DFT results

Task: estimate the PBE result for cubic PdMg3 in Pm-3m, #221.
Answer: volume 18.5 Å³/atom
In the lab, PdMg3 (P63cm) shows a volume of 19.39 Å³/atom (293 K, diffraction).

Task: estimate the PBEsol+D3(BJ) result for CuAlSSe in R3m (-0.75% biaxial strain in the (11-20) plane).
Answer: calculated smallest direct gap 0.502 eV

Task: estimate the r2SCAN result for trigonal PdCo2Si6 in P-3m1, #164.
Answer: volume 13.5 Å³/atom

Q: What does HSE06 give for rhombohedral Bi2RuFeO6 in R3, #146 (+1% biaxial strain in the (0001) plane) (remark: doubtful)?
A: The largest spin moment on one atom is 4.139 μB.